According to hybrid DFT (HSE06), Li2SO4·H2O (P21, monoclinic) has an average volume per atom of 10.5 Å³ per atom. Experimentally, Li2SO4·H2O (P21) has a volume of 10.33 Å³/atom (diffraction).
According to hybrid DFT (HSE06), sillenite-type Bi12O20Ti has an average volume per atom of 16.3 Å³ per atom. In the lab, it shows a volume of 16.09 Å³/atom (293 K, diffraction).
According to r2SCAN+D3, 3C-silicon carbide has an average volume per atom of 10.2 Å³ per atom. In the lab, SiC (F-43m) shows a volume of 10.35 Å³/atom (diffraction).
At the B3LYP level, Fe2TiO4 (Imma) shows an average volume per atom of 11.3 Å³ per atom. In the lab, Fe2TiO4 (Fd-3m) shows a volume of 11.14 Å³/atom (diffraction).
At the DFT-PBE level, monazite cerium phosphate shows an average volume per atom of 12.9 Å³ per atom. In experiments on it, the volume is 12.50 Å³/atom (diffraction).
According to vdW-DF-cx, NdFeO3 (Pnma) has an average volume per atom of 11.7 Å³ per atom. As measured, NdFeO3 (Pnma) has a volume of 11.82 Å³/atom (293 K, diffraction).
According to PBE0, BBi3O9Te (P63, hexagonal) has an average volume per atom of 14.2 Å³ per atom. Experiment gives it a volume of 13.97 Å³/atom (293 K, diffraction).
At the SCAN level, Ru (ruthenium) shows an average volume per atom of 13.3 Å³ per atom. Experimentally, Ru (P63/mmc) has a volume of 13.57 Å³/atom (diffraction).